Computed values

BaPb$_{2}$ intermetallic in P-3m1
functional: HSE06
atomic volume: 38 A^3/atom

alpha′-Ag3In in Pm-3m
functional: MACE-MPA-0 (machine-learned potential)
atomic volume: 19 A^3/atom
experiment: volume = 17.79 Å³/atom (diffraction)

O4 Si1 Sn1 in Cmmm
functional: MACE-MPA-0 (machine-learned potential)
atomic volume: 10 A^3/atom

WCr$_{2}$ intermetallic in Fd-3m
functional: PET-MAD-S 1.6 (machine-learned potential)
atomic volume: 13 A^3/atom

Ag4 Pb2 S3 Se3 in Cm, 2/2 superlattice
functional: r2SCAN
atomic volume: 27 A^3/atom

BaAu2Al2 in P4/nmm
functional: r2SCAN
atomic volume: 23 A^3/atom

BaSrCaSnO in Pmmm, 3 + 3 superlattice
functional: MACE-MPA-0+D3(BJ) (machine-learned potential)
atomic volume: 27 A^3/atom

K6 O1 S1 Se1 in P3m1, 1/1 superlattice
functional: AM05
atomic volume: 28 A^3/atom

Ag$_{2}$SnP$_{2}$ (silver tin phosphide) in P-3m1
functional: r2SCAN
atomic volume: 20 A^3/atom

Y$_{4}$AgAuMg$_{2}$ intermetallic in P4/nmm, 2/2 superlattice
functional: r2SCAN
atomic volume: 25 A^3/atom

Au2 Cs2 Se1 Te1 in C2/m, 2/2 superlattice
functional: PBEsol
atomic volume: 38 A^3/atom

Cu4 La1 Li2 P4 Y1 in P-3m1, 2/2 superlattice
functional: PET-MAD-S 1.6 (machine-learned potential)
atomic volume: 16 A^3/atom

La2Y2GePTe2 in Cmmm, 1 + 1 superlattice
functional: PET-MAD-S 1.6 (machine-learned potential)
atomic volume: 30 A^3/atom

MgZnO$_{2}$ (magnesium zinc oxide) in P4/mmm, 1/1 superlattice
functional: PBEsol
atomic volume: 10 A^3/atom

full-Heusler Co$_{2}$FeAl
functional: r2SCAN
atomic volume: 11 A^3/atom

Mo1 Nb1 S8 Ta1 Zr1 in Pm, 2/2 superlattice
functional: r²SCAN+D3(BJ)
atomic volume: 20 A^3/atom

Sr$_{2}$FeRuO$_{6}$ (strontium iron ruthenium oxide) in Fm-3m
functional: PBEsol
remark: doubtful
atomic volume: 12 A^3/atom

CsScO$_{2}$ (cesium scandium oxide) in R-3m
functional: OFR2
atomic volume: 16 A^3/atom

AlAg in P-3m1, 2 + 2 superlattice
functional: LDA
atomic volume: 16 A^3/atom
experiment: AlAg (R-3m): volume = 17.18 Å³/atom (diffraction)

CaCdSi2O6 in P4/mmm, 2 + 2 superlattice
functional: MACE-MPA-0 (machine-learned potential)
atomic volume: 9 A^3/atom

CuAl2-type Ta2Ni in I4/mcm
functional: SCAN+rVV10
atomic volume: 15 A^3/atom
experiment: volume = 15.55 Å³/atom (diffraction)

MgNbFeCo intermetallic in P4/mmm, 2/2 superlattice
functional: LDA
atomic volume: 13 A^3/atom

TaNbCo6 in P4/mmm, 2 + 2 superlattice
functional: PET-OMat-S (machine-learned potential)
atomic volume: 12 A^3/atom

Ge1 Ni6 Si1 in Fm-3m, 1/1 superlattice
functional: MACE-MPA-0 (machine-learned potential)
atomic volume: 11 A^3/atom